DFT results

HfWTi2O8 (010) (Cmmm), 10.0 Å thick film by r2SCAN → average nearest-neighbor distance 1.928 Å, film thickness t from the outermost nuclear positions 9.244 Å, closest atom–atom distance 1.810 Å
β-V2O5, point defect Ni_{V} (4-fold site), 1 of 8 replaced by HSE06+D3(BJ) → calculated largest gap near EF 2.475 eV, calculated occupied-unoccupied gap 2.475 eV, total magnetic moment per cell 1 Bohr magnetons, highest spin moment of any atom 0.810 Bohr magnetons [observed: V2O5 (Pmmn): band gap 2.17 eV (n-type, bulk oxide)]
W2O3I2Br2 (P1) by LDA (remark: doubtful: it includes the strain energy of another functional's geometry) → energy of mixing ΔE_mix (reference states: W2O3I4 and W2O3Br4, both in space group C2/m) -1.378 meV per atom
wurtzite InP, point defect Ge_{P}, 1 of 18 replaced by HSE06 → calculated largest gap near EF 1.124 eV, calculated occupied-unoccupied gap 0.000 eV [observed: InP (P63mc): band gap 1.42 eV (nanostructure, 300 K, photoluminescence)]
TaTiSi3C5 (Cm) by PBEsol → volume 11.5 Å3/atom
BaAg2SnS3Se (P1), point defect P_{Se}, 1 of 4 replaced by SevenNet-0 (machine-learned potential) → substitution energy 1.20 eV
Ru2B3 (P6_3/mmc) by r2SCAN+D3(BJ) → density of states N(E) averaged over approximately EF ± 0.4 eV 0.190 states/eV per atom
Pt4Sn (I4/m), (100) surface, 9.4 Å film by r2SCAN+SOC (remark: doubtful: it includes the strain energy of another functional's geometry) → surface energy γ 1.48 J m⁻²